DFT results

Compound, Space group, measured, Theory, Calculated band gap [eV]
Sn₂ZnCdN₄, No. 31, -, r2SCAN, 0.09
Hg₂GeSiP₄, No. 82, -, HSE06, 1.42
CaSiAs₂, No. 122, -, HSE06, 1.54
WSeS, No. 58, "WSeS (P3m1): optical gap = 1.84 eV (film, 1 layer, photoluminescence band centre)", HSE06, 1.43